## triclinic Hf5Lu2O13 (P1, no. 1)
HSE06 results
cell volume per atom: 11.7 Å3/atom

## monoclinic Tl4Se2O7 (Cm, no. 8)
r²SCAN+rVV10 results
cell volume per atom: 18.7 Å3/atom

## monoclinic MnCoSi2N4 (Pc, no. 7)
r2SCAN results
cell volume per atom: 10.4 Å3/atom

## RaBaPb (Pnma)
r²SCAN+rVV10 results
cell volume per atom: 46.1 Å3/atom

## monoclinic Au2HgSeS (Cm, no. 8)
r²SCAN+rVV10 results
cell volume per atom: 24.1 Å3/atom

## Fe4O5 (Cmcm)
r²SCAN+U results
cell volume per atom: 10.1 Å3/atom
experiment: volume 9.94 Å³/atom (diffraction)

## Co3FeO6 (R3)
PBE results
cell volume per atom: 8.7 Å3/atom

## perovskite PdSrH3
r2SCAN results
cell volume per atom: 11.2 Å3/atom

## MgV2O6 (C2)
r²SCAN+U results
cell volume per atom: 22.4 Å3/atom
experiment: MgV2O6 (C2/m): volume 11.28 Å³/atom (diffraction)

## orthorhombic Nb2AlO6 (Cmmm, no. 65)
r²SCAN+D4 results
cell volume per atom: 10.7 Å3/atom

## tetragonal LiTe (P4_2/mnm, no. 136), non-spin-polarized
r²SCAN+rVV10 results
cell volume per atom: 29.6 Å3/atom

## tetragonal GaCuLi2P2 (P-4m2, no. 115)
r²SCAN+rVV10 results
cell volume per atom: 14.7 Å3/atom

## tetragonal CoNiK2Cl6 (P4/mmm, no. 123)
r²SCAN+U+rVV10 results
cell volume per atom: 22.5 Å3/atom

## CoSnBr5F (P21)
r2SCAN results
cell volume per atom: 29.3 Å3/atom

## rhombohedral RhMnKS3 (R-3m, no. 166)
r2SCAN results
cell volume per atom: 20.2 Å3/atom

## orthorhombic Hg2Li2K4S5 (Fmm2, no. 42)
r²SCAN+rVV10 results
cell volume per atom: 26.4 Å3/atom